[DFT (LDA)] monoclinic FeMnO₃ (#11), 12 GPa: theoretical energy band gap = 0.00 eV
[hybrid DFT (HSE06)] Mg4SSe2Te (Fmm2): theoretical energy band gap = 3.38 eV
[HSE06+D3(BJ)] triclinic C₂H₆N₁₀O₂ (#2), 4 GPa: theoretical energy band gap = 4.32 eV
[HSE12s+SOC] In7Te (Fm-3m), -0.8% uniaxial strain along [111]: theoretical energy band gap = 0.00 eV
[MS-B86bl] orthorhombic Co₆CuAg (#25), 10 GPa: theoretical energy band gap = 0.00 eV
[SCAN] trigonal ordered Al₀.₅Ga₀.₅N (#156): theoretical energy band gap = 3.33 eV
[DFT (r2SCAN)] tetragonal Fe₅Pt₃ (#139): theoretical energy band gap = 0.00 eV
[optPBE-vdW] monoclinic yttrium tantalate (#13), at the lattice parameters of TiTaO₄: theoretical energy band gap = 4.00 eV; vs measured: YTaO4 (P2/c): optical gap 5.1 eV (at an unstated temperature, from absorption and luminescence, on a powder)